First-principles data

AgIn₅Y₆ in Cmmm, +1.6% uniaxial strain along [001] by MVS -> computed band gap 0.00 eV
alpha-PbO2-type GeO2 in Pbcn by hybrid DFT (HSE06) -> computed band gap 4.06 eV [experiment: GeO2 (rutile, P42/mnm): band gap 4.6 eV (single crystal, spectroscopic ellipsometry)]
Mg2Pb3Se3S2 in Imm2, +0.75% uniaxial strain along [100] by hybrid DFT (HSE06) -> computed band gap 1.22 eV
MgMoZr₂ in P4/mmm, +2.25% uniaxial strain along [001] by PBEsol+DMFT -> computed band gap 0.00 eV
ClOSb in P4/nmm by HSE03 -> computed band gap 2.51 eV
HfZr4N5 in I4/mmm, +1.2% biaxial strain in the (001) plane by AM05 -> computed band gap 0.00 eV
CSe2 in Cmce by vdW-DF3-opt2 -> computed band gap 2.39 eV
AgLa₂Rh₃ in R3̄m by hybrid DFT (HSE06) -> computed band gap 0.00 eV
CrIr₉Sc₂ in P4/mmm by DFT (PBEsol) -> computed band gap 0.00 eV
Fe₅Pt₃ in C2/m by DFT (r2SCAN) -> computed band gap 0.00 eV
Mg₂Nb₂O₇ in C2/m by hybrid DFT (HSE06) -> computed band gap 5.12 eV
La₂MgS₆Si in R3̄ by hybrid DFT (HSE06) -> computed band gap 2.20 eV
Cu₃Mo₂Pt₆W in Cmmm, -1% biaxial strain in the (001) plane by DFT (r2SCAN) -> computed band gap 0.00 eV
CoNi7B4 in Amm2, +2% uniaxial strain along [001], other dimensions held by SOGGA -> computed band gap 0.00 eV
In₄SSb₄Zn in R3m by DFT (r2SCAN) -> computed band gap 0.00 eV
Nb2Ru3Sn2 in R3m, +1.5% shear strain between [1-100] and [11-20] by DFT (PBEsol) (remark: doubtful: the gap is so narrow that the bands may be crossed or inverted) -> computed band gap 0.03 eV
InFeB2O6 in R-3, spins parallel by hybrid DFT (HSE06) -> computed band gap 3.46 eV
Mo₂ReS₃Se₃ in Cm by DFT (LDA) -> computed band gap 0.00 eV
F₆TiZn in R3̄ by DFT (LDA) -> computed band gap 4.14 eV
C₇H₇BrN₂O in P1̄ by HSE06+D3(BJ) -> computed band gap 3.52 eV
BrF5 in Cmc21 by r2SCAN+D3(BJ) -> computed band gap 3.95 eV
BrN₃Pb in P2₁/m by GW (G0W0@r2SCAN) -> computed band gap 4.27 eV
NiCrSb2 in P63/mmc, on the lattice of NiWSb2 by LDA+SOC -> computed band gap 0.00 eV
AcLaSeTe₃Tl₂ in Cm, Cm order with 50% unlike pairs by B3LYP -> computed band gap 2.31 eV